| Crystal | Space group | Method | Remark | Theoretical band gap [eV] | experiment |
|---|---|---|---|---|---|
| LiLuO2 | P63mc | HSE06 | - | 5.91 | - |
| NaMgSb | F-43m | r²SCAN+rVV10 | - | 1.69 | - |
| Li2TaSbO6 | Pnn2 | HSE06 | - | 4.99 | - |
| AcNi4Pb | Cmmm | r2SCAN | - | 0.00 | - |
| Rh3Al | Pm-3m | r2SCAN | - | 0.00 | - |
| C2N2S4 | C2 | HSE06 | - | 3.61 | - |
| K2ZnPo2 | Ibam | HSE06 | - | 2.04 | - |
| SmYN2 | R-3m | HSE06 | 4f levels left out | 0.82 | - |
| TiO2 | C2/m | HSE06 | - | 4.05 | TiO2 (TiO2(B)): band gap = 3.0 eV (n-type) |
| LiMnF4 | P21/c | r²SCAN+U | - | 1.97 | - |
| Ba2MgTeO6 | Fm-3m | r²SCANh | - | 3.95 | - |
| RbAgTa2O6 | R3 | r2SCAN | - | 3.37 | - |
| Li2CO3 | Cc | r²SCAN0 | - | 8.72 | Li2CO3 (C2/c): optical gap = 7.5 eV (roughly, between 7.1 and 7.6 eV by the onset's assumed shape, at 295 K, by reflection electron energy loss spectroscopy) |
| zirconium monohydride (ZrH) | R-3m | r2SCAN | - | 0.00 | - |
| Li2BaZn2O4 | P4/m | r2SCAN | - | 3.02 | - |
| TaW3B2 | Fmm2 | r2SCAN | - | 0.00 | - |
| Tl2Cu3GaSe4 | P42/mcm | HSE06 | - | 0.83 | - |
| Ti2Cd4O | P-3m1 | HSE06 | - | 0.00 | - |
| LuBiF6 | P-6 | HSE06 | - | 6.82 | - |
| CsLaZnTe3 | Cmcm | PBE | - | 1.59 | band gap = 2.12 eV (orthorhombic, approximate) |
| Cs3KZnSe3 | P31c | r²SCAN+rVV10 | - | 2.46 | - |
| Li2S | P4/nmm | r2SCAN | - | 4.08 | - |
| Mn2SnS4 | Cmmm | HSE06 | - | 1.35 | - |
| ThZnAsN | P4/nmm | HSE06 | - | 1.00 | - |
| fergusonite LaNbO4 | C2/c | r2SCAN | - | 4.32 | band gap = 4.35 eV (monoclinic fergusonite, powder, UV-vis diffuse reflectance) |
| RhSeCl | P3m1 | HSE06 | - | 2.07 | RhSeCl (P63mc): band gap = 1.4 eV (powder, 295 K, transmission EELS onset) |
| 4H-PbI2 | P63mc | HSE06 | - | 2.94 | PbI2 (P63mc): band gap = 2.44 eV (nanostructure, 27 nm, band-edge photoluminescence peak wavelength) |
| LiGeTaO5 | C2/c | r2SCAN | - | 4.37 | - |
| Cu4SiAs2P6 | P-1 | HSE06 | - | 1.68 | - |
| Th2O2NH | P-4m2 | HSE06 | - | 2.92 | - |
| YBiI6 | P312 | HSE06 | - | 3.16 | - |
| Th2GeO6 | Ccce | DD-r²SCANH with spin-orbit coupling | - | 7.09 | - |